| Crystal | Space group | Case | Method | Remark | Result | experiment |
|---|---|---|---|---|---|---|
| CIn2Ti6 | Fm-3m, No. 225 | - | r2SCAN meta-GGA | - | electronic DOS in a window of about ±0.2 eV centered on the Fermi energy 0.755 states/eV per atom; spin polarization around the Fermi energy -2.72 %; maximum atom-resolved spin moment 0.711 Bohr magnetons | - |
| WOBr4 | I4 | -1.5% biaxial strain in the (001) plane | r2SCAN+rVV10 | - | perpendicular strain ε⊥ along the (001) normal 0.397 % | - |
| In4NSb3 | R3m, No. 160 | at 3 GPa | r2SCAN meta-GGA | - | electronic DOS in a window of about ±0.2 eV centered on the Fermi energy 0.154 states/eV per atom | - |
| SiTe | Cmc21 | started as P21 | rev-vdW-DF2 | - | bulk elastic modulus 28 GPa | - |
| Al4Sb3Se | Cmmm, No. 65 | - | MACE-MPA-0 (machine-learned potential) | - | Voigt–Reuss–Hill shear modulus 30.93 GPa; Young's modulus (Voigt–Reuss–Hill average) 78.85 GPa; Poisson's ratio (Hill) 0.275; polycrystalline P-wave velocity 4.417 km s⁻¹; polycrystalline transverse sound velocity 2.463 km s⁻¹; Debye temperature derived from elastic moduli 289.3 K | - |
| CoPt6Sn | P4/mmm, No. 123 | - | r2SCAN meta-GGA | - | atomic volume 15.5 Å^3/atom | - |
| In2Ni5 | Cccm, No. 66 | under biaxial strain of +3% in the (001) plane, other dimensions fixed | PET-OMat-S (machine-learned potential) | - | E_strain 22.22 meV per atom; average in-plane stress (tensile positive) 7.961 GPa | - |
| Ag2CdS2Se2Sn | Fmm2, No. 42 | - | r2SCAN meta-GGA | - | calculated energy band gap 0.32 eV | - |
| Ca2Ge3Ir4Zn | P-4m2, No. 115 | - | r2SCAN meta-GGA | - | electronic DOS in a window of about ±0.2 eV centered on the Fermi energy 0.328 states/eV per atom; Voigt–Reuss–Hill shear modulus 46.58 GPa; Young's modulus (Voigt–Reuss–Hill average) 126.5 GPa; elastic modulus C11 209.6 GPa; elastic modulus C12 99.11 GPa; elastic modulus C13 127.2 GPa | - |
| C2Cl4N3P | Cmcm, No. 63 | at 2 GPa | r2SCAN+rVV10 | - | atomic volume 17.1 Å^3/atom | - |
| F5GaMg | C2/c, No. 15 | -1.2% equibiaxial strain in (100) | GW (G0W0@HSE06) | - | calculated direct gap Eg,dir 10.68 eV | - |
| Al4Cu2Ni | Cmmm, No. 65 | lattice parameters set to IrCu2Al4 values | HSEsol | - | calculated energy band gap 0.00 eV | - |
| BeO | Fm-3m | - | r2SCAN meta-GGA | - | bulk elastic modulus 262 GPa | BeO (P63mc): bulk modulus = 220 GPa (room temperature or extrapolated to static limit) |
| InIr2Mo | P4/mmm, No. 123 | - | HSE06 hybrid DFT | - | electronic DOS in a window of about ±0.2 eV centered on the Fermi energy 0.380 states/eV per atom; avg. Fermi velocity vF 7.861 10⁵ m/s | - |
| MgCd3O4 | Cmmm | Cmmm order | N12 | - | atomic volume 12.1 Å^3/atom | - |
| CdTe2Zn | R3m, No. 160 | -1% equibiaxial strain in (0001) | vdW-DF-cx+U | - | atomic volume 30.7 Å^3/atom | - |
| MgBi2O6 | P-31m | - | r2SCAN+rVV10 | doubtful: it includes the strain energy of another functional's geometry | formation energy per atom -1.38 eV atom⁻¹ | - |
| Na4O5Se | I4, No. 79 | - | r2SCAN meta-GGA | - | atomic volume 12.2 Å^3/atom | - |
| AgCuS3Sc2Te | Cm, No. 8 | - | sX-LDA | - | calculated energy band gap 1.91 eV | - |
| AlGaIn2Sb4 | Amm2, No. 38 | -0.5% equibiaxial strain in (001) | r2SCAN meta-GGA | - | softest optical mode frequency at q = 0 (negative if unstable) 34.43 cm-1 | - |
| ZrMnO4 | P21/c | - | MACE-MPA-0 (machine-learned potential) | without LO-TO splitting | top zone-centre optical mode 714 cm-1 | - |
| Ba2F12HfZr | C222, No. 21 | +1.5% equibiaxial strain in (100) | DFT (PBEsol) | doubtful | harmonic mean of the directional hole effective masses 1.765 m0 | - |
| As2Ca4CdMgP2 | Cm, No. 8 | +0.5% equibiaxial strain in (001) | HSE06 hybrid DFT | - | atomic volume 24.9 Å^3/atom | - |
| CaSe2Zn | I-42d, No. 122 | - | r2SCAN meta-GGA | without LO-TO splitting | top zone-centre optical mode 228 cm-1 | - |
| CaMg5Se6 | C2/m, No. 12 | +1.6% equibiaxial strain in (100) | HSE06 hybrid DFT | - | atomic volume 21.8 Å^3/atom | - |
| Bi3CoLa2Rh4 | P-4m2, No. 115 | - | HSE06 hybrid DFT | - | calculated energy band gap 0.00 eV | - |
| Pb4GeSe3Te2 | R-3m | - | PET-OMat-S (machine-learned potential) | without LO-TO splitting | top zone-centre optical mode 154 cm-1 | - |
| AgAlGeS4 | I-4, No. 82 | - | TASK | - | median of the optical transition energies 7.620 eV | - |
| AgZn5 | I4/mcm, No. 140 | - | HSEsol | - | calculated energy band gap 0.00 eV | - |
| CrFe2Ni9 | P4/mmm | - | DFT-LDA | - | net spin moment 0.92 μ_B/atom | - |
| GeIO6Sc | P312, No. 149 | - | WC | doubtful: it relaxed to a cell whose proportions differ from the given one's by over 8% | harmonic mean of the directional hole effective masses 1.155 m0 | - |
| CsCl-type CuSc | - | - | SCAN | - | atomic volume 16.8 Å^3/atom | volume = 17.26 Å³/atom (diffraction) |